Calculated properties

formula, symmetry, system, functional, V/N [Å3/atom], experimental value
tetragonal Mo2N, -, -2% biaxial strain in the (001) plane, GGA-PBEsol, 11.6, unstrained Mo2N (I41/amd): volume 11.76 Å³/atom (diffraction)
Hf2Ba2Se3Te3, "P-6m2, hexagonal", -, MACE-MPA-0 (machine-learned potential), 32.4, -
Nb2TaN3, P-6m2, at 4 GPa, PET-OMAD-S (machine-learned potential), 10.5, -
Ga5AlN6, Cm, -1.2% biaxial strain in the (001) plane, GGA-PBEsol, 11.0, -
NiAs-type ScTe, P63/mmc, started as NiAs type, PET-OMAD-S (machine-learned potential), 24.5, -
Ni2PdCo2, "R-3m, rhombohedral", +1% biaxial strain in the (0001) plane, SevenNet-l3i5 (machine-learned potential), 12.0, -
Al6PAs5, "Pm, monoclinic", -1.5% biaxial strain in the (001) plane, r²SCAN, 21.9, -
YBCO (YBa2Cu3O7), -, +2% uniaxial strain along [100], GGA-PBEsol, 13.0, unstrained YBa2Cu3O7 (Pmmm): volume 13.33 Å³/atom (diffraction)
NbTa4N5, "P-6m2, hexagonal", -, r²SCAN, 10.8, -
Ge3Si5, "Amm2, orthorhombic", +3% biaxial strain in the (001) plane, r²SCAN, 21.8, -
Al3Ta2C4, "P63/mmc, hexagonal", +2% biaxial strain in the (11-20) plane, MACE-MPA-0 (machine-learned potential), 11.6, -
CuHgSBr, Pmma, +3% biaxial strain in the (100) plane, PET-MAD-S 1.6 (machine-learned potential), 24.6, unstrained CuHgSBr (Pmma): volume 23.77 Å³/atom (diffraction)
Mo3C2, "Pnma, orthorhombic", -, GGA-PBE, 11.3, -
Co2NiAs2Cl2, "Cm, monoclinic", -, GGA-PBEsol, 15.7, -
WMoS4, Pmma, -, MACE-MPA-0+D3(BJ) (machine-learned potential), 18.0, -
PbTiSr2O6, "Fm-3m, cubic", -, GGA-PBEsol, 13.4, -